Formula	Space group	System	Method	Remark	Maximum spin magnetic moment on a single atom [μ_B]	experiment
vanadium(III) oxide chloride	Pmmn	-	LDA+U	-	1.855	ordered moment = 1.3 μB (for V, 2 K, neutron powder diffraction)
Hf3ZrO8	Amm2	substitutional Ta impurity at the Hf site (Ta(Hf)) (site 1 of 2), 1/6 substitution	r2SCAN	doubtful: two programs disagree under PBEsol	0.711	-
manganese(II) selenide	C2/m	neutral Se self-interstitial (Se(i)), (11-20)-oriented, in-plane biaxial strain of +2%, supercell size 36 atoms	PBEsol	-	4.045	-
manganese monosulfide	R-3m	-	r2SCAN	-	4.343	MnS (α, Fm-3m): ordered moment = 5 μB (for Mn, low temperature, neutron diffraction)
Mo2STe3	P3m1	neutral missing Mo atom (v(Mo)) (next to 3 S and 3 Te), 24-atom supercell	LDA	-	0.000	-
α-LiH2N	-	neutral missing Li atom (v(Li)) (13-fold site), 32-atom supercell	PBEsol	doubtful	0.124	-
Mg3NH3	Pm-3m	neutral N vacancy, 56-atom cell	r2SCAN+D3(BJ)	-	0.024	-
tolbachite (cupric chloride)	C2/m	substitutional Au impurity at the Cu site (Au(Cu)), with 25% gold	vdW-DF-cx	-	0.018	-
CuAlCr4S8	I-4m2	-	PBE	-	2.669	CuAlCr4S8 (orthorhombic distorted breathing pyrochlore, Imm2): ordered moment = 2.2 μB (for Cr, 2 K, powder neutron diffraction)
BaSrCuO3	Pmmn	(100) surface, 3.7 Å film	vdW-DF2	doubtful	0.000	-
VGaO3	R-3	-	PBEsol	-	1.446	-
ilmenite nickel titanium oxide (0001) surface	R-3	film thickness 18.4 Å	PBEsol+U	-	1.714	-
lead iron tantalate	Fm-3m	-	AM05	not the ground state	4.023	Pb2FeTaO6 (alloy, R3m): ordered moment = 3.08 μB (for Fe, 10 K, neutron powder diffraction)
CoPd2Ni (110) surface	Pmmm	film thickness 6.4 Å	PBEsol	doubtful: the cells may differ in a second way, such as a distortion that only some of them made, so their differences needn't come from the stated change	2.131	-
TiCrCl6	-	nanosheet	LDA	-	3.287	-
Cr2SbTe (11-20) surface	P-6m2	film thickness 4.0 Å	HSE06	-	3.825	-